* HfZrTiS6 [#149], at the lattice parameters of HfZrTiSe6: optB88-vdW (remark: without LO-TO splitting) top optical phonon 307 cm-1
* chalcostibite CuSbS2 [#62], ε_biax = -2.4% in the (001) plane: PET-OMat-S+D3(BJ) (machine-learned potential) (remark: without LO-TO splitting) top optical phonon 365 cm-1; vs experimental value: CuSbS2 (orthorhombic chalcostibite, Pnma): highest zone-centre phonon 332 cm⁻¹ (film, Raman spectroscopy)
* CdMnSe2 [#25]: MACE-MPA-0 (machine-learned potential) (remark: not the ground state; without LO-TO splitting) top optical phonon 200 cm-1
* Lu2AuCuGe2 [#156]: PET-OMAD-S (machine-learned potential) (remark: without LO-TO splitting) top optical phonon 202 cm-1
* La2GaSi3 [#25]: PBEsol (remark: without LO-TO splitting) top optical phonon 402 cm-1
* K2CdBr2Cl2 [C2/m], -2.25% biaxial strain in the (001) plane, other dimensions held: PET-OMAD-S (machine-learned potential) (remark: without LO-TO splitting) top optical phonon 232 cm-1
* LaIrCuZn [#160]: MACE-MPA-0 (machine-learned potential) (remark: without LO-TO splitting) top optical phonon 204 cm-1
* Ru2Co2Ni [#10]: CHGNet 0.3.0 (machine-learned potential) (remark: without LO-TO splitting) top optical phonon 253 cm-1
* ZnBe4SSe4 [I-4m2]: PET-MAD-S 1.6 (machine-learned potential) (remark: without LO-TO splitting) top optical phonon 598 cm-1
* SnS2 [#166]: optB88-vdW (remark: without LO-TO splitting) top optical phonon 319 cm-1; vs experimental value: SnS2 (P-3m1): highest zone-centre phonon 339 cm⁻¹ (single crystal, room-temperature far-infrared reflectivity)
* ScO2 [#12], +3% strain applied along the [100] axis: BLYP (remark: without LO-TO splitting) top optical phonon 825 cm-1
* cooperite (PtS), -1% strain applied along the [100] axis: PBEsol (remark: without LO-TO splitting) top optical phonon 477 cm-1
* LiBaSb [#194]: PET-OMat-S (machine-learned potential) (remark: without LO-TO splitting) top optical phonon 315 cm-1
* BaPbF6 [#166]: PBEsol (remark: without LO-TO splitting) top optical phonon 512 cm-1
* TiPtS2Se2 [#164], under an applied pressure of 6 GPa: rev-vdW-DF2 (remark: without LO-TO splitting) top optical phonon 362 cm-1
* LaScS2 [#166], at the lattice parameters of LaYS2: PBEsol (remark: without LO-TO splitting) top optical phonon 260 cm-1